DFT results

Formula, Symmetry, Case, Method, Remark, Electron affinity [eV], experimental value
B1 silver chloride(001) slab, -, t_film = 5.4 Å, DFT (LDA), -, 4.84, AgCl (Fm-3m): electron affinity 3 eV
ordered W0.5Mo0.5STe, "Cm, No. 8", "nanosheet, thickness of 2 layers", r2SCAN+D3(BJ), -, 4.06, -
fluorite cadmium fluoride(111) slab, -, t_film = 12.7 Å, DFT-PBEsol, -, 5.38, "CdF2 (fluorite, Fm-3m): electron affinity 4 eV (single crystal, photoemission yield)"
cesium hexabromoplatinate, -, "(110) surface slab, thickness ≈ 8 Å, indices referred to the ordered cell, I substituted for the outermost Br", DFT-PBE, -, 4.71, -
LiNbO3-type lithium tantalate(11-20) slab, -, t_film = 7.7 Å, DFT-PBE, -, 4.03, -
In4AlN2Sb3, R3m, "(11-20) surface, 8.3 Å film", DFT-PBEsol, -, 4.34, -
HfSiC2(11-20) slab, "R3m, No. 160", t_film = 9.8 Å, DFT-PBEsol, -, 3.00, -
SnGe4C(11-20) slab, "P3m1, No. 156", t_film = 3.9 Å, optB88-vdW, -, 4.39, -
ordered Sc0.5Al0.5N(110) slab, "P4/mmm, No. 123", t_film = 12.9 Å, DFT (LDA), -, 2.82, -
ordered SnS1.5Se0.5, "Pmc2_1, No. 26", "nanosheet, thickness of 2 layers", HSE03, doubtful, 5.47, -
rock-salt magnesium sulfide(110) slab, "Fm-3m, No. 225", t_film = 14.6 Å, PBEsol+D3(BJ), -, 3.09, -
InGaAs2, P3m1, "(11-20) surface, 8.3 Å film", DFT (LDA), -, 4.22, -
α-cristobalite germanium dioxide(001) slab, "P4_12_12, No. 92", t_film = 12.6 Å, DFT (LDA), -, 6.15, -
In3NPAs(100) slab, "Imm2, No. 44", t_film = 4.0 Å, DFT-PBEsol, -, 4.36, -
β-Ga2O3, C2/m, "(100) surface, 6.0 Å film", DFT-PBE, -, 4.74, "electron affinity 4 eV (single crystal, (100) face, photoemission spectroscopy)"
ordered PbTe0.5Se0.5, -, nanosheet, DFT-PBE, -, 3.43, -
Rb4HCl3, P4/mmm, "(110) surface, 16.1 Å film", PBE+D3(BJ), -, 0.83, -
ScAgS2, R3m, "(11-20) surface, 7.4 Å film", hybrid DFT (HSE06), -, 3.49, -
B3 aluminum arsenide(110) slab, -, t_film = 10.0 Å, HSEsol, -, 4.40, "AlAs (zincblende, F-43m): electron affinity 3.51 eV (298 K)"
thallium lead iodide(110) slab, "Cmcm, No. 63", t_film = 17.5 Å, r2SCAN+rVV10, -, 3.54, -
CdGeI6, "P312, No. 149", "nanosheet, 1 monolayer", PBE+D3(BJ), -, 5.71, -
alpha-cristobalite silica(100) slab, "P4_12_12, No. 92", t_film = 7.6 Å, hybrid DFT (HSE06), -, 1.82, SiO2 (amorphous): electron affinity 0.9 eV (298 K)
wurtzite InN, P63mc, "(11-20) surface, 3.6 Å film", PBE+D3, -, 4.41, InN (P63mc): electron affinity 5.8 eV (approximate)
TiGeO4(010) slab, "Cmmm, No. 65", t_film = 6.4 Å, DFT-PBE, -, 6.30, -
Al2Si2O7, C2/c, "(001) surface, 13.2 Å film", DFT-PBEsol, -, 2.11, -
NaNbO3, R3c, "(11-20) surface, 11.0 Å film", DFT-PBEsol, -, 3.96, -
zinc germanium nitride(11-20) slab, "R3m, No. 160", t_film = 8.0 Å, DFT (LDA), -, 5.43, -
Sr2HfTiO6, I4/m, "(100) surface, 11.2 Å film", DFT-PBE, -, 2.94, -
thallium bismuth telluride, -, "(11-20) surface slab, around 11 angstroms thick, outermost bismuth swapped out for antimony", r2SCAN+rVV10, -, 4.37, -
ordered Ba1.5Sr0.5Bi(100) slab, "Immm, No. 71", t_film = 10.6 Å, DFT-PBE, -, 2.25, -
Ga2SeS, R3m, "sheet, 2 layers", HSE06@PBE, doubtful, 3.94, -
Sb6SSe4Te4, "Cm, No. 8", "nanosheet, 1 monolayer", rVV10, doubtful, 4.82, -